As measured, BiO4Ta (Pnna) has a volume of 13.72 Å³/atom (diffraction). SevenNet-0 (machine-learned potential) predicts that BiO4Ta (I4_1/amd, tetragonal) has a V/N of 16.1 Å³/atom.

DFT (PBEsol) gives a sheet of Sn2Ge2H a D(E) averaged from about 0.2 eV below to about 0.2 eV above E_F of 0.024 states/eV per atom.

DFT-LDA gives a freestanding sheet of GaInSe2 (P3m1, trigonal) (1 layer) a cleaving energy of 0.16 J/m².

DFT (PBEsol) predicts that the (001) surface of rutile MoO2 (P42/mnm) (6.3 Å film) (remark: doubtful: the cells may differ in a second way, such as a distortion that only some of them made, so their differences needn't come from the stated change) has a net magnetic moment μ of 0.00 Bohr magnetons per atom.

DFT (PBE) predicts that the (11-20) surface of Y2OTe2 (P-6m2) (4.0 Å film) has an ionization energy of 4.22 eV.

optB88-vdW predicts that CrS8Sn2W (Pmm2, orthorhombic) has a computed bandgap of 0.00 eV.

DFT (PBEsol) predicts that the (11-20) surface of LiNbO3-type LiOsO3 (R3c) (5.0 Å film) has a surface energy of 1.37 J/m².

MACE-MPA-0 (machine-learned potential) gives Ba3O12Sn4Sr (P-42m, tetragonal) (remark: doubtful: the cell and its end members may not have kept one structure) a ΔE_mix vs. I4/mcm SrSnO3 and I4/mcm BaSnO3 of 7.324 meV atom⁻¹.

HSE06 hybrid DFT gives a neutral oxygen-site vacancy (site 2 of 2) in Na2NbO6Ta (R3, rhombohedral) (40-atom cell) a computed maximum gap around the Fermi energy of 2.407 eV, a computed HOMO-LUMO gap of 0.000 eV, a net spin magnetic moment per cell of 2 Bohr magnetons and a highest spin moment of any atom of 0.156 Bohr magnetons.

DFT (PBEsol) gives the (010) surface of Sc3In2GaN6 (C2/m) (14.4 Å film) a mean NN distance of 2.151 angstrom, a slab thickness between the outermost nuclei of 12.76 angstrom and a shortest interatomic distance d_min of 2.014 angstrom.

DFT-LDA predicts that the (100) surface of ZnSiO3 (C2/m) (17.6 Å film) has a conduction band minimum below the vacuum level of 4.99 eV.

optB88-vdW predicts that rutile O2Rh (110) (12.7 Å film) has a D(E) averaged from about 0.2 eV below to about 0.2 eV above E_F of 0.788 states/eV per atom.